Simulation summary

1. dysprosium oxytelluride (Dy2O2Te) [I4/mmm]: DFT-PBE average volume per atom 20 Å³/atom; vs measured: volume 19.09 Å³/atom (diffraction)
2. SiGe [I-4m2]: DFT-PBEsol average volume per atom 17 Å³/atom
3. In3Al2P3As2 [Cm], +0.75% biaxial strain in the (001) plane: PET-OMat-S (machine-learned potential) average volume per atom 25 Å³/atom
4. cubic CsHgCl3 [Pm-3m], -0.75% uniaxial strain along [110]: DFT-PBE average volume per atom 31 Å³/atom; vs measured: unstrained CsHgCl3 (Pm-3m): volume 32.20 Å³/atom (diffraction)
5. Sr2MnP2O8 [C2/m]: PBE+U average volume per atom 15 Å³/atom
6. SnPbSe2 [P4/nmm]: PET-OMAD-S (machine-learned potential) average volume per atom 27 Å³/atom
7. Ca-Mn-Bi compound CaMnBi2 [I-4m2]: PET-OMat-S (machine-learned potential) average volume per atom 28 Å³/atom; vs measured: CaMnBi2 (P4/nmm): volume 28.05 Å³/atom (diffraction)
8. fcc niobium: SCAN average volume per atom 18 Å³/atom; vs measured: Nb (Im-3m): volume 17.98 Å³/atom (diffraction)
9. hexagonal close-packed ruthenium, at 7.5 GPa: DFT-PBEsol average volume per atom 13 Å³/atom; vs measured: Ru (P63/mmc) at ambient pressure: volume 13.57 Å³/atom (diffraction)
10. La2ScAlO6 (lanthanum scandium aluminum oxide) [P4/mmm], at 7.5 GPa: SevenNet-l3i5 (machine-learned potential) average volume per atom 12 Å³/atom
11. CdHgZnSe3 (cadmium mercury zinc selenide) [Cm]: PET-OMAD-S (machine-learned potential) average volume per atom 26 Å³/atom
12. Cu-Al compound CuAl5 [P-3m1]: DFT-PBE average volume per atom 16 Å³/atom
13. Y-Cu-Ag-Mg compound Y3CuAg2Mg3 [Amm2]: DFT-PBEsol average volume per atom 22 Å³/atom
14. Ge3Hf3N8 [Pm]: PET-OMat-S (machine-learned potential) average volume per atom 15 Å³/atom
15. potassium arsenide (K3As) [Fm-3m]: DFT-PBEsol average volume per atom 32 Å³/atom; vs measured: K3As (P63/mmc): volume 36.99 Å³/atom (diffraction)
16. Zr2Nb3CN4 [Immm]: PET-OMAD-S (machine-learned potential) average volume per atom 11 Å³/atom
17. Al2AsSb [P-4m2]: TPSS average volume per atom 26 Å³/atom
18. CoNiSi (cobalt nickel silicide) [F-43m]: DFT (LDA) (remark: doubtful) average volume per atom 12 Å³/atom
19. In2AlAs2Sb [P3m1], at 4 GPa: SevenNet-0 (machine-learned potential) average volume per atom 28 Å³/atom
20. TiNbO4 (titanium niobium oxide) [I-4m2], +0.75% uniaxial strain along [100]: DFT-PBE average volume per atom 13 Å³/atom
21. BaNi2AsSb [I4mm], +3% uniaxial strain along [001]: DFT-PBEsol average volume per atom 21 Å³/atom
22. Zr3TiS8 (zirconium titanium sulfide) [Amm2], at 3 GPa: DFT-PBE average volume per atom 19 Å³/atom
23. AlGaS3 [R32]: MACE-MPA-0 (machine-learned potential) average volume per atom 18 Å³/atom
24. Hf2TiRuN4 [Pmmm], at 2 GPa: PET-OMat-S (machine-learned potential) average volume per atom 11 Å³/atom